Computed values

hexagonal Mg2AsTe2 [P63/mmc] (at 3 GPa) was studied in DFT (PBEsol), where its change in volume equals -6.118 %.
Within DFT-LDA, tetragonal CaCo2PAs [I4mm] is found to have a net moment of 0.2 μB/atom.
Within Stillinger-Weber (force field), rhombohedral Zn5S3Te2 [R3m] is found to have an elastic constant C44 of 27.66 GPa, a Poisson's ratio (Hill average) of 0.338, a longitudinal speed of sound in a polycrystal of 5.614 km/s, a transverse speed of sound in a polycrystal of 2.775 km/s and an elastic Debye temperature of 324.0 K.
Within DFT (PBE), tetragonal CaMnFeP2 [I-4m2] (remark: doubtful: it includes the strain energy of another functional's geometry) is found to have an energy of formation of -0.8 eV/atom.
Within PET-OMAD-S (machine-learned potential), orthorhombic SnSiO4 [Pmmm] (at 10 GPa) is found to have a volume of 10 Å³/atom.
monoclinic W3GeSi5 [Cm] was studied in DFT (PBE), where its energy of formation equals -0.3 eV/atom.
orthorhombic AlB3N2As2 [Pmm2] was studied in rev-vdW-DF2, where its volume equals 14 Å³/atom.
Measurements on TiN (Fm-3m) find a formation enthalpy of -338.1 kJ/mol (cubic, 298 K). Within PBE+SOC, titanium mononitride is found to have an energy of formation of -1.7 eV/atom.
Within rev-vdW-DF2, trigonal Mo4STe7 [P3m1] (+2.4% biaxial strain in the (0001) plane, other dimensions held) is found to have a mean distance to the nearest neighbour of 2.700 Å, a shortest distance from Te to its first shell of neighbours of 2.738 Å and a longest distance from Te to its first shell of neighbours of 2.758 Å.
hexagonal Fe5Ni [P-6m2] was studied in PET-OMat-S (machine-learned potential), where its volume equals 10 Å³/atom.
tetragonal Cd2SSe [P4/mmm] was studied in SevenNet-0 (machine-learned potential) (remark: doubtful: it includes the strain energy of another functional's geometry), where its energy of formation equals -0.5 eV/atom.
As measured, SbBr3 (P212121) has a volume of 34.39 Å³/atom (diffraction). Within PBEsol+D3(BJ), SbBr3 [C2/m] is found to have a volume of 31 Å³/atom.
orthorhombic CoNi3Si2 [Pmc21] was studied in r2SCAN meta-GGA, where its energy of formation equals -0.5 eV/atom.
Within rev-vdW-DF2, BiSbTe3 [P3m1] (at 0.5 GPa) is found to have a volume of 33 Å³/atom.
Within DFT-LDA, tetragonal Fe2CoNi [P4/mmm] (+1% biaxial strain in the (001) plane) is found to have a strain normal to the (001) plane of -1.023 %.
orthorhombic TlInTi2S6 [Pmm2] was studied in PET-OMat-S (machine-learned potential) (remark: doubtful: it relaxed to a cell whose proportions differ from the given one's by over 8%; without LO-TO splitting), where its top optical phonon equals 506 cm-1.